Calculations on Ca2Pd4SiGeAs2 (Amm2) with r²SCAN yield a lowest optical phonon frequency at Γ (imaginary shown as negative) of 77.32 cm^-1.
Calculations on Sc2GaCu3O6 (C2/m) with GGA-PBEsol (remark: doubtful: it relaxed to a cell whose proportions differ from the given one's by over 8%) yield a polycrystalline longitudinal elastic wave velocity vl of 6.503 km s⁻¹, an aggregate shear-wave velocity VS of 3.069 km s⁻¹ and a Debye temperature ΘD from the average sound velocity of 448.2 K.
With GGA-PBEsol, we obtain for Hf6MoWCo4 (I4/mmm) (on the lattice of Al6MoWCo4) a density of states N(E) averaged over approximately EF ± 0.4 eV of 0.839 states/eV per atom.
With r²SCAN+D3(BJ), we obtain for AuAsCO (P21/m) (on the lattice of AgAsCO) a theoretical minimum direct energy gap of 1.163 eV.
Calculations on MnGeF6 (P-1) with HSE (remark: doubtful) yield a directional harmonic mean hole mass ⟨1/mh*⟩⁻¹ of 2.785 m0.
Calculations on PtAu (Pmma) with PET-OMAD-S (machine-learned potential) yield a lowest optical phonon frequency at Γ (imaginary shown as negative) of 40.41 cm^-1.
Calculations on CsRbLi2S2 (P4mm) with G0W0+BSE yield an electron–hole binding energy of the lowest direct excitonic state of 0.546 eV, a lowest bright exciton energy of 4.163 eV and an index of refraction at 589 nm (excitons included) of 2.043.
Calculations on MoW3 (Immm) (-1% biaxial strain in the (010) plane) with HSE yield a cell volume per atom of 15.5 Å^3/atom.
Calculations on Ta6SeS (Pm-3) with GGA-PBEsol yield a bulk modulus of 194 GPa.
With MS-PBEl, we obtain for HfPdAgSn (F-43m) an E_f of -0.41 eV atom⁻¹.
With rVV10+SOC, we obtain for CsRbLi4P2 (Pmm2) a bulk modulus of 22 GPa.
In experiments on unstrained Ba5Ta4O15 (P-3m1), the volume is 14.29 Å³/atom (298 K, diffraction). Calculations on Ba5Ta4O15 (P-3m1) (-1.6% uniaxial strain along [1-100]) with PET-OMat-S (machine-learned potential) yield a cell volume per atom of 14.8 Å^3/atom.
Calculations on ClF (P2_1/c) (under 4.5 GPa pressure) with rVV10 (remark: without LO-TO splitting) yield a highest-frequency Γ mode without LO–TO splitting of 610 cm^-1.
With DFT-LDA, we obtain for SrCaPt3Zn (R3m) (+0.75% strain applied along the [1-100] axis) a cell volume per atom of 18.2 Å^3/atom.
Calculations on MgZn3S3Se (Cm) with r²SCAN yield a cell volume per atom of 21.1 Å^3/atom.
With HSE, we obtain for HfTaV2C4 (Cmmm) a density of states N(E) averaged over approximately EF ± 0.2 eV of 0.376 states/eV per atom.
With DFT-LDA, we obtain for α-SnTe an ω_max(Γ) of the simulation cell of 90.80 cm^-1.
With r²SCAN, we obtain for TlHBr2 (I4/mcm) a theoretical bandgap of 2.76 eV.
Calculations on InGa2Sb3 (C222) with PET-MAD-S 1.6+D3(BJ) (machine-learned potential) yield a Hill shear modulus of 25.30 GPa, a VRH Young's modulus of 64.40 GPa, a Poisson's ratio (Hill) of 0.273, an estimated Vickers hardness (empirical correlation) of 3.821 GPa, a polycrystalline longitudinal elastic wave velocity vl of 3.786 km s⁻¹ and an aggregate shear-wave velocity VS of 2.117 km s⁻¹.
With WC, we obtain for PdIr7Si4 (I-42m) a density of states N(E) averaged over approximately EF ± 0.4 eV of 0.689 states/eV per atom.
With SevenNet-l3i5 (machine-learned potential), we obtain for Ta2WMoP4 (P-6m2) a cell volume per atom of 15.4 Å^3/atom.
Calculations on W3MoS3Se5 (P3m1) (ε_biax = -2% in the (0001) plane) with HISS yield a theoretical minimum direct energy gap of 1.641 eV.
Calculations on HgInAlTe4 (I-4) with HISS+SOC yield a theoretical bandgap of 1.54 eV.
Calculations on LaRu2Ge2 (I4/mmm) with GGA-PBEsol yield a cell volume per atom of 18.3 Å^3/atom.